Simulation summary

At the DFT (PBEsol) level, ScAlN2 in P4/nmm (+1.6% biaxial strain in the (001) plane) shows an incompressibility of 203 GPa. At the r2SCAN meta-GGA level, HfTaNb2C4 in I-4m2 (remark: without LO-TO splitting) shows a highest Γ-point phonon frequency of 650 1/cm. At the DFT (PBEsol) level, antifluorite Rb2Te in Fm-3m shows a GH of 5.68 GPa, a Young's modulus E in the Hill approximation of 14.85 GPa, an elastic stiffness c11 of 21.09 GPa, an elastic stiffness c12 of 8.62 GPa, an elastic stiffness c44 of 5.34 GPa and a highest Γ-point phonon frequency of the simulation cell of 88.18 1/cm. According to rigid-ion Morse (force field), MgZnO2 in P-6m2 (biaxially strained by +2% in the (0001) plane) has a strain energy per atom of 7.043 meV per atom and a mean in-plane stress (negative in compression) of 4.839 GPa. At the DFT-LDA level, MgCN2 (magnesium cyanamide) in R-3m shows a mean atomic volume of 10.6 Å³ per atom. At the DFT (PBE) level, Ru3Pd in Pm-3m shows an electronic DOS in a window of about ±0.4 eV centered on the Fermi energy of 1.277 states/eV per atom, a GH of 158.9 GPa, a Young's modulus E in the Hill approximation of 398.9 GPa, a highest Γ-point phonon frequency of the simulation cell of 206.5 1/cm, an enthalpy of mixing ΔH_mix with respect to pure Fm-3m palladium and Fm-3m ruthenium of 145.8 meV per atom and a ν_VRH of 0.256. At the DFT (PBE) level, Zr3Sc in Pm-3m (remark: doubtful: it includes the strain energy of another functional's geometry) shows an E_f of 0.04 eV atom⁻¹. According to AM05, M'-yttrium tantalate has a theoretical smallest direct gap of 4.358 eV. When YTaO4 (C2/c) is measured, the band gap is 5.0 eV (transmittance). At the DFT-LDA level, Li2AuSn in F-43m shows a mean atomic volume of 16.2 Å³ per atom. Experiment gives it a volume of 16.68 Å³/atom (diffraction). At the DFT (PBE) level, C15 CaPt2 shows a mean atomic volume of 19.2 Å³ per atom. At the DFT (PBE) level, rock-salt CaO in Fm-3m (+1.2% biaxial strain in the (001) plane) shows a mean atomic volume of 14.4 Å³ per atom. Experimentally, unstrained CaO (Fm-3m) has a volume of 13.91 Å³/atom (diffraction). According to r2SCAN meta-GGA, hcp Sc in P63/mmc (-4.5% uniaxial strain along [0001], other dimensions held) has an intrinsic resistivity at 300 K of 44.3 μΩ-cm. In experiments on unstrained Sc (hexagonal close packed, P63/mmc), the resistivity is 61 μΩ cm (293 K).